Computed values

AlB2-type HfB₂ (P6/mmm) by PBEsol (remark: without LO-TO splitting) => top zone-centre optical mode 822 cm^-1
ordered W₀.₇₅Mo₀.₂₅ (Cmmm) by PW91 => V/N 16 Å3/atom
NaBiZr₂O₆ (R3) by PBEsol => V/N 13 Å3/atom
GeSiCSn (Pmm2) by PBE => unit-cell parameter a 3.196 Å, unit cell dimension b 4.068 Å, lattice constant c 5.729 Å, mass density 5.160 g/cm^3, avg. NN distance r_NN 2.129 Å
SrAl₂ZrO₆ (R32) by PBE (remark: doubtful) => hole eff. mass (directional harmonic avg.) 1.983 m0
ordered Sn₀.₁Si₀.₉ (R3m) by PBEsol => V/N 21 Å3/atom
ZrSi (P63/mmc) by PBEsol (remark: doubtful) => density of states within about 0.2 eV of the Fermi energy 0.199 states/eV per atom
w-BN, uniaxially strained by +1.5% along [0001] by LDA (remark: without LO-TO splitting) => top zone-centre optical mode 1125 cm^-1; vs lab value: unstrained BN (hexagonal, P63/mmc): highest zone-centre phonon 1370 cm⁻¹ (Lorentz oscillator parameters from literature infrared data)
trigonal Mg₃Sb₂, uniaxially strained by -1.6% along [0001] by PET-OMat-S (machine-learned potential) (remark: without LO-TO splitting) => top zone-centre optical mode 239 cm^-1
ordered In₀.₅Al₀.₅N (P6̄m2) by mBJ => calculated band-gap energy 1.8 eV; vs lab value: In0.5Al0.5N (alloy, wurtzite, P63mc): optical gap 2.56 eV (film, sputtered on sapphire, degenerate n-type 10^20-10^21 cm-3, Burstein-Moss shifted)
ScTaPd2Ge2 (R3m) by PET-OMat-S (machine-learned potential) => bulk modulus B_0 130 GPa
Nb₂CN (P4/nmm), uniaxially strained by -1.6% along [001] by r2SCAN (remark: doubtful) => strain energy 5.988 meV atom⁻¹
bcc Ru by r2SCAN => V/N 14 Å3/atom; vs lab value: Ru (P63/mmc): volume 13.57 Å³/atom (diffraction)
ordered NiGe₀.₂₅Si₀.₇₅ (Pm), under biaxial strain of +1.6% in the (001) plane by MACE-MPA-0 (machine-learned potential) => V/N 13 Å3/atom
scheelite SrWO4 (I41/a), +3.6% uniaxial strain along [001] by PBEsol => hole eff. mass (directional harmonic avg.) 2.414 m0, strain energy 4.232 meV atom⁻¹, longitudinal stress in uniaxial tension (+) or compression (−) 2.787 GPa
CeLaFe2Ge2 (P4mm), on the lattice of CeLaFe2Si2 by PBEsol (remark: doubtful) => density of states within about 0.2 eV of the Fermi energy 0.838 states/eV per atom